Simulation summary

Calculations on a sheet of MoSeTe (Cm) (2 layers) with rev-vdW-DF2 (remark: doubtful) yield an EA of 4.04 eV. With PBEsol+D3(BJ), we obtain for a sheet of Sb2SeSTe (P2/m) (3 layers) an EA of 4.83 eV. Calculations on GeSi5N8 (I-4) with HSE06 yield a theoretical widest band gap in the vicinity of the Fermi level of 5.131 eV and a theoretical electronic gap between occupied and empty levels of 5.131 eV. In the lab, IrO2 (P42/mnm) shows a volume of 10.68 Å³/atom (diffraction). With PBEsol, we obtain for IrO2 (P42/mnm) a cell volume per atom of 10.6 A^3/atom. Experimentally, SiO2 (P42/mnm) has an optical gap of 8.75 eV (single crystal, 290 K, optical absorption threshold). With r2SCAN+rVV10, we obtain for rutile-type SiO₂ a theoretical Eg^dir of 6.306 eV. Calculations on W2GeSi3 (Aem2) with r2SCAN+rVV10 (remark: doubtful: it includes the strain energy of another functional's geometry) yield a formation enthalpy of -0.20 eV per atom. Calculations on a neutral Ti vacancy (site 2 of 4) in Ti2SiGe (P21/m) (32-atom cell, from the pure elements) with PET-OMAD-S (machine-learned potential) yield a defect formation enthalpy ΔHf of 3.04 eV. With PBEsol, we obtain for the (100) surface of KLaTi2O6 (I-42m) (10.9 Å film) an average nearest-neighbor distance of 1.989 Å, a vertical distance between the film's topmost and bottommost nuclei of 10.25 Å and a shortest interatomic distance d_min of 1.767 Å.